intermetallic Ta2RhAl5 (P4/mmm) was studied in PET-OMat-S (machine-learned potential), where its GH equals 63.46 GPa, its modulus of elasticity (Hill average) equals 165.6 GPa, its C11 equals 207.2 GPa, its C12 equals 138.9 GPa, its C13 equals 96.89 GPa and its C33 equals 199.1 GPa.

Al3P2Sb (Imm2) was studied in GGA-PBEsol, where its ΔHf equals -0.38 eV/atom.

rhombohedral AlLaO3 (under 3 GPa) was studied in GGA-PBEsol (remark: doubtful: the differences between the cells may be largely numerical noise or rounding), where its lowest zone-centre optic mode frequency (negative when imaginary) equals 26.95 cm^-1.

intermetallic RhAl3 (P-6m2) was studied in DFT-LDA (remark: without LO-TO splitting), where its ω_max(Γ) equals 352 cm^-1.

Within r²SCAN, tantalum nitride (TaN) (P-62m) (+4.5% shear deformation between [11-20] and [1-100]) is found to have an electron-phonon coupling strength λ of 0.119 and an electron mean free path at 300 K of 32.44 nm.

potassium hydride (KH) (Fm-3m) was studied in r²SCAN, where its calculated minimum direct band gap equals 3.895 eV.

AlGaSb2 (P-4m2) was studied in GGA-PBEsol, where its atomic volume equals 29.0 Å3/atom.

In experiments on BAs (F-43m), the volume is 13.63 Å³/atom (diffraction). cubic BAs (F-43m) was studied in GGA-PBEsol, where its atomic volume equals 13.6 Å3/atom.